Sb$_4$S$_5$Cl$_2$ (space group Pnma) by diffusion Monte Carlo on cohesion (with LDA's fixed nodes) => E$_{coh}$ (DMC) 3.025 eV per atom
SrNi$_2$As$_2$O$_8$ (space group R$\bar{3}$) by r2SCAN+U => density 5.11 g cm⁻³, E$_{hull}$ (compound itself excluded from the hull) 5 meV/atom
Sn$_3$NiY (space group Pbcm) by r2SCAN meta-GGA => formation energy -0.42 eV per atom
Co$_3$Mn$_2$Si (space group Cmmm) by r2SCAN meta-GGA => density 7.81 g cm⁻³, E$_{hull}$ (compound itself excluded from the hull) 58 meV/atom, cohesive energy (E$_{coh}$) 4.55 eV per atom, DOS at E$_F$ 0.41 per eV per atom
Zr2AlN (space group P63/mmc) by DFT (PBEsol) => atomic volume 16.1 Å^3/atom
ordered Ga$_{1.5}$Al$_{0.5}$O$_3$ (space group P$\bar{1}$) by HSE06 hybrid DFT => computed min. direct gap 4.66 eV, computed band-gap energy (incl. SOC) 4.63 eV, density 5.416 g cm⁻³, E$_{hull}$ (compound itself excluded from the hull) 2 meV/atom [observed: Ga1.5Al0.5O3 (alloy, monoclinic beta, C2/m): band gap 5.15 eV (film, XPS energy loss onset)]
ZnMn$_2$N (space group Cmcm), double counting: fixed, bands: r2scan, kelvin: 600 by r2SCAN+DMFT at 600 K with no U on the anions and a fixed double counting, paramagnetic => gap in the paramagnetic DMFT spectral function 0.0 eV, maximum single-axis long-lived local moment of the paramagnetic phase from DMFT 2.26 μB, largest single-axis instantaneous local moment from dynamical mean-field theory 2.83 μB
normal spinel Ga$_2$CoO$_4$ by HSE06 hybrid DFT => computed min. direct gap 3.74 eV
YBO$_3$ (space group Pnma) by r2SCAN meta-GGA => optical dielectric constant calculated with r2SCAN 3.50
CaCN$_2$ (space group R$\bar{3}$m) by the RPA on formation and cohesion (on r2SCAN's orbitals) => RPA atomization energy per atom 5.46 eV per atom, formation energy from exact exchange plus RPA correlation (EXX+RPA) -0.91 eV per atom [observed: formation enthalpy -350.6 kJ/mol (F5_1, 298 K)]
CoCaBaN$_2$ (space group P4/nmm) by r2SCAN meta-GGA => atomic volume 19.0 Å^3/atom
SbSiTe₃ (space group #148) by r2SCAN meta-GGA => formation energy -0.15 eV per atom
NbZrGaO$_6$ (space group P4$_2$nm) by r2SCAN meta-GGA => density 5.60 g cm⁻³, E$_{hull}$ (compound itself excluded from the hull) 59 meV/atom, cohesive energy (E$_{coh}$) 6.43 eV per atom
FeLi$_3$Si$_2$O$_7$ (space group P6$_3$) by r2SCAN meta-GGA => shear modulus μ 50 GPa, Young's modulus (Y) 127 GPa
CsCrV₂O₇ (space group #13) by r2SCAN+U => incompressibility 69 GPa
AgBSe$_2$ (space group I$\bar{4}$2d) by HSE06+D3 => computed band gap 2.46 eV
orthorhombic CaH$_2$ by derived from diffusion Monte Carlo on cohesion (with LDA's fixed nodes) and from the RPA on formation and cohesion (on r2SCAN's orbitals) => cohesive energy missed by the RPA 0.14 eV per atom
Ru$_2$TaTi (space group Fm$\bar{3}$m) by r2SCAN meta-GGA => magnetic moment 0.00 μB/atom
GeI3 (space group R-3) by HSE06 hybrid DFT => computed min. direct gap 2.78 eV
CoBaO$_2$ (space group P3$_1$21), transition: Néel by HSE06 fit to orders, Monte Carlo => Néel temperature from HSE06 energy mapping 184 K [observed: Néel temperature 335 K (by magnetic susceptibility, on a powder)]
GaPtSc (space group Pnma) by r2SCAN meta-GGA => incompressibility 135 GPa
SnSi2O6 (space group C2/c) by AFQMC on the volume (with the RPA's size correction) => AFQMC bulk modulus 109.5 GPa, V$_0$ (AFQMC) 12.02 Å^3/atom, relative change in cell volume on going from DFT to auxiliary-field QMC -0.9 %
SrAs$_2$O$_6$ (space group P$\bar{3}$1m) by r2SCAN meta-GGA => density 4.93 g cm⁻³, E$_{hull}$ (compound itself excluded from the hull) -93 meV/atom, cohesive energy (E$_{coh}$) 4.66 eV per atom
Al$_2$PtLi(221) surface (space group Fm$\bar{3}$m) by DFT (PBEsol) => E$_{surf}$ 1.38 J/m^2
AgCoHf$_4$ (space group P4/mmm) by r2SCAN meta-GGA => shear modulus μ 63 GPa, Young's modulus (Y) 163 GPa
perovskite ScGdO$_3$ by PET-OMat corrected by r2SCAN => CTE anisotropy Δα (max − min over a, b and c) between 300 K and 1200 K, from MD using a DFT-corrected force field 6.3 ×10⁻⁶ K⁻¹, magnitude of the mean linear thermal expansion coefficient from 300 to 1200 K 10.5 ×10⁻⁶ K⁻¹
CaRh2Ge2 (space group I4/mmm) by the RPA on the volume (on r2SCAN's orbitals) => equilibrium volume V$_0$ within the random phase approximation (RPA) 17.70 Å^3/atom
W$_2$InNaO$_8$ (space group P2/c) by r2SCAN meta-GGA => shear modulus μ 46 GPa, Young's modulus (Y) 118 GPa
Mn$_5$O$_8$ (space group C2/m) by HSE06 hybrid DFT => computed min. direct gap 2.66 eV, density 4.94 g cm⁻³, E$_{hull}$ (compound itself excluded from the hull) 19 meV/atom [observed: density 4.85 g/cm³ (monoclinic, 293 K)]
LuB$_2$C (space group Pbam) by r2SCAN meta-GGA => formation energy -0.62 eV per atom
Fe$_{12}$NdB$_6$ (space group R$\bar{3}$m) by r2SCAN meta-GGA => atomic volume 10.6 Å^3/atom
Y$_4$Sr$_3$O$_9$ (space group R3) by r2SCAN+rVV10 => density 4.95 g cm⁻³, E$_{hull}$ (compound itself excluded from the hull) 88 meV/atom, cohesive energy (E$_{coh}$) 6.57 eV per atom